We ran r²SCAN on rhombohedral GdNi3 intermetallic (R-3m, no. 166) and found that its net magnetization is 1.64 μB per atom. Experimentally, GdNi3 (R-3m) has a net moment of 1.64 μB/atom (roughly).
When the (110) surface of MgPt7 (Fm-3m) is calculated with r²SCAN, the specific surface energy is 1.90 J/m².
When rhombohedral bismuth copper iron oxide (Bi2CuFeO6) (R3, no. 146) is calculated with r2SCAN+U+rVV10, the compression modulus is 130 GPa.
When monoclinic titanium niobium carbide (Ti5NbC5) (Cm, no. 8) is calculated with r²SCAN, the shear modulus G is 170 GPa and the elastic modulus (E) is 406 GPa.
When the (100) face of tetragonal lanthanum copper niobium oxide (LaCuNb2O7) (P4/mmm, no. 123) is calculated with r²SCAN, the specific surface energy is 0.80 J/m².
When orthorhombic manganese cobalt copper germanide (MnCoCuGe2) (Pmma, no. 51) is calculated with PBEsol, the enthalpy of formation is -0.17 eV/atom.
We ran r²SCAN on orthorhombic Rb3OCl (Pnma, no. 62) and found that its compression modulus is 17 GPa.
We ran r²SCAN on beta-WLa2O6 and found that its calculated bandgap energy is 3.72 eV.
When orthorhombic Ga2GeO5 (Pnnm, no. 58) is calculated with r2SCAN+rVV10, the average volume per atom is 12.2 Å³/atom.
We ran AFQMC on the volume (with the RPA's size correction) on cristobalite-type boron arsenate and found that its B0 (AFQMC) is 53.2 GPa, its AFQMC atomic volume is 11.39 Å³/atom and its AFQMC volume correction is -0.3 %. When BAsO4 (I-4) is measured, the bulk modulus is 49 GPa (powder, high-pressure X-ray diffraction) and the volume is 11.26 Å³/atom (diffraction).
We ran HSE06 on cubic magnesium zinc oxide (MgZn3O4) (Pm-3m, no. 221) and found that its calculated smallest direct gap is 4.29 eV. When MgZn3O4 (alloy, P63mc) is measured, the band gap is 3.83 eV (film, optical absorption).
We ran a photovoltaic cell's simulation (drift-diffusion, with HSE06's gap and AMSET on r2SCAN's bands) on triclinic Ag2I3Cl (P-1, no. 2) and found that its ηPV (638 nm laser illumination) is 35.7 %, its fill factor under 638 nm laser illumination is 70 %, its zero-bias spectral responsivity (SR) at a laser wavelength of 638 nm is 452 mA/W and its open-circuit voltage (VOC) at a laser wavelength of 638 nm is 1.12 V.
When the (010) surface of CoGaGe (Pnma) (no spin) is calculated with r²SCAN, the specific surface energy is 1.15 J/m².
We ran r2SCAN+U on schafarzikite-type NiSb2O4 and found that its net magnetization is 0.00 μB per atom.
We ran r2SCAN+rVV10 on monoclinic Tl8S3I2 (100) (C2/m, no. 12) and found that its VBM depth below vacuum is 5.39 eV.
We ran PBEsol on cubic yttrium gallium nitride (Y6Ga2N) (Fm-3m, no. 225) and found that its average volume per atom is 23.1 Å³/atom.
We ran r2SCAN+rVV10 on tetragonal cesium lithium cadmium telluride (CsLiCdTe2) (I-4m2, no. 119) and found that its shear modulus G is 14 GPa and its elastic modulus (E) is 34 GPa.
When triclinic zinc indium oxide (Zn3In2O6) (P1, no. 1) is calculated with r²SCAN, the net magnetization is 0.00 μB per atom.
We ran r²SCAN on the (10-14) face of rhombohedral Fe6Zn intermetallic (R-3m, no. 166) and found that its specific surface energy is 2.36 J/m².
When monoclinic titanium niobium oxide (Ti5NbO12) (C2/m, no. 12) is calculated with r²SCAN, the enthalpy of formation is -3.23 eV/atom.
We ran PBEsol+DMFT at 600 K with a fixed double counting, paramagnetic on trigonal Ti3C2N (P-3m1, no. 164) (double counting: fixed, bands: pbesol, kelvin: 600) and found that its calculated paramagnetic-phase band gap from dynamical mean-field theory is 0.0 eV, its DMFT mass renormalization is 1.10, its Sommerfeld parameter γ per f.u. in dynamical mean-field theory (DMFT) is 3.4 mJ/(mol K²), its largest persistent on-site moment along one axis in the paramagnetic DMFT solution is 0.03 Bohr magnetons and its maximum DMFT instantaneous local moment √⟨m_z²⟩ is 1.50 Bohr magnetons.
When monoclinic hafnium vanadium oxide (HfVO4) (C2/m, no. 12) is calculated with r2SCAN+U, the enthalpy of formation is -3.13 eV/atom.
We ran r²SCAN on tetragonal BeMgSi2Sb4 (I-4, no. 82) and found that its shear modulus G is 31 GPa and its elastic modulus (E) is 78 GPa.
We ran r2SCAN+U on triclinic barium hexatitanate (P-1, no. 2) and found that its calculated smallest direct gap is 3.26 eV.